Simulation summary

CuBe2AlTe4 in I-42m; r2SCAN+rVV10; G 34 GPa; E-modulus 85 GPa
Ti9Ni7O24 in R3, #146; r²SCAN; formation energy per atom -2.56 eV/atom
(100)-oriented thallium tungstate surface in C2/m, #12; r2SCAN+rVV10; surface energy per unit area 0.23 J/m2
(112)-oriented TaAlO3 surface in Cm, #8; r²SCAN (remark: may be polar); surface energy per unit area 1.82 J/m2
Pd3MgSb8 in R-3, #148; r²SCAN; crystallographic density Dx 7.46 g cm⁻³; energy of cohesion 3.08 eV/atom; total density of states (TDOS) at EF 0.623 per eV per atom
CuNiGe in P63/mmc, #194; r²SCAN; net magnetic moment μ 0.00 μB/atom
TaNbBC in Cmcm; GGA-PBEsol; crystallographic density Dx 10.96 g cm⁻³; E_hull (compound itself excluded from the hull) 27 meV atom⁻¹; total density of states (TDOS) at EF 0.38 per eV per atom
Re8CuTe8Se8Cl31 in P1, #1; HSE06+D3; calculated energy band gap 2.48 eV
KNbO3 in P21/c; GGA-PBEsol; formation energy per atom -2.56 eV/atom; vs observed: KNbO3 (orthorhombic perovskite, Amm2): formation enthalpy = -1336 kJ/mol (powder, 298 K, oxide melt solution calorimetry with thermochemical cycle)
GaNiF7 in P21/c, #14; r2SCAN+rVV10; cell volume per atom 10.9 Å³/atom
Ru2TiGe in Fm-3m; r²SCAN; crystallographic density Dx 9.73 g cm⁻³; E_hull (compound itself excluded from the hull) -208 meV atom⁻¹; energy of cohesion 6.05 eV/atom
NbBaSbO6 in P312, #149; HSE; calculated energy band gap 4.12 eV
BeSi2C2 in P3m1, #156; HSE; calculated direct gap Eg^dir 2.45 eV
vanadium pentoxide in P-3m1, #164; r²SCAN; crystallographic density Dx 2.25 g cm⁻³; E_hull (compound itself excluded from the hull) 62 meV atom⁻¹; energy of cohesion 5.78 eV/atom; vs observed: V2O5 (Pmmn): density = 3.35 g/cm³ (298 K), cohesive energy = 5.68 eV per atom (atomization enthalpy at 298 K, from measured heats, thermochemical cycle)
ZrThO4 in C2/c, #15; r²SCAN; crystallographic density Dx 7.86 g cm⁻³; E_hull (compound itself excluded from the hull) 46 meV atom⁻¹; energy of cohesion 7.75 eV/atom
Ag20Co18Ge3 in P-3, #147; r²SCAN (remark: the magnetic order is undecided); maximum local magnetic moment 1.97 μB; spontaneous magnetization 0.63 T; magnitude of the spin polarisation P at the Fermi energy 43 %; energy gain of the FM state over the most stable alternative spin configuration 0.0 meV per magnetic atom